formula; symmetry; system; functional; remark; result; experiment
orthorhombic Ag3Cu3In2 intermetallic; No. 25; +2% [100] uniaxial strain; PET-OMat-S (machine-learned potential); doubtful: it relaxed to a cell whose proportions differ from the given one's by over 8%; "strain energy E_s 0.957 meV/atom; tension-positive uniaxial stress 0.753 GPa"; -
TiNb2N3; P-3m1; on the lattice of ZrNb2N3; DFT-PBEsol; -; electronic density of states near the Fermi level (within about 0.2 eV) 0.493 states/eV per atom; -
tetragonal hafnium zirconium titanium oxide HfZr2TiO8; No. 121; -3% (110) biaxial strain; DFT-PBEsol; -; minimum optical phonon frequency ω_min at the Γ point (imaginary modes negative) 57.54 cm-1; -
trigonal WNbS3Te; No. 156; -; DFT (LDA); -; electronic density of states near the Fermi level (within about 0.2 eV) 0.859 states/eV per atom; -
siderite (ferrous carbonate); -; magnetic moments reversed on every other (10-10) plane; DFT-PBEsol; -; theoretical bandgap energy 0.00 eV; -
Co3PdNi2; P3m1; -; DFT-PBE; -; net spin moment 1.13 μB per atom; -
monoclinic Co8Si3Ge; No. 6; without spin polarization; DFT-PBEsol; -; "electronic density of states near the Fermi level (within about 0.4 eV) 1.036 states/eV per atom; energy difference ΔE relative to the calculation started from ferromagnetic (FM) order 4.13 meV per Co atom"; -
zirconium tin sulfide ZrSnS4; -; 2D sheet, uniaxial ΔL/L_0 = +2% along the in-plane direction orthogonal to a shortest lattice vector; DFT-PBE; doubtful: the gap is so narrow that the bands may be inverted; electron band mass 0.40 m_0; -
monoclinic titanium platinum palladium silicide Ti2PtPdSi4; No. 6; external pressure of 7.5 GPa; DFT-PBE; -; electronic density of states near the Fermi level (within about 0.2 eV) 0.414 states/eV per atom; -
trigonal mercury manganese telluride HgMnTe2; No. 164; in the unit cell of CdMnTe2; WC; -; "electronic density of states near the Fermi level (within about 0.2 eV) 0.575 states/eV per atom; ⟨v_F⟩ 4.493 10⁵ m/s; spin polarisation in the vicinity of the Fermi level 15.94 %; highest spin magnetic moment among all atomic sites 3.390 Bohr magnetons"; -
orthorhombic tantalum tungsten molybdenum selenide TaW2MoSe8; No. 25; -1% (010) biaxial strain; PBE+D3(BJ); -; "longest Se bond length in the first coordination shell 2.572 Å; lattice strain perpendicular to the (010) planes 0.364 %"; -
tetragonal barium indium hafnium oxide BaIn2HfO6; No. 123; -; MACE-MPA-0 (machine-learned potential); -; minimum optical phonon frequency ω_min at the Γ point (imaginary modes negative) -248.3 cm-1; -
trigonal Cd6S3SeTe2; No. 156; -; HSEsol; -; theoretical direct band gap 0.810 eV; -
hexagonal scandium thallium sulfide ScTlS2; No. 194; +1% (10-10) biaxial strain; DFT (LDA); -; "strain energy E_s 1.712 meV/atom; mean in-plane stress (negative in compression) 1.259 GPa"; -
orthorhombic zirconium oxide; No. 29; +1% (100) biaxial strain; PET-MAD-S 1.6+D3(BJ) (machine-learned potential); -; "strain energy E_s 2.859 meV/atom; mean in-plane stress (negative in compression) 4.157 GPa"; -
orthorhombic silicon dioxide; No. 46; +1.6% (001) biaxial strain; PET-MAD-S 1.6 (machine-learned potential); -; V/N 18.4 A^3/atom; unstrained SiO2 (P3121): volume = 12.56 Å³/atom (diffraction)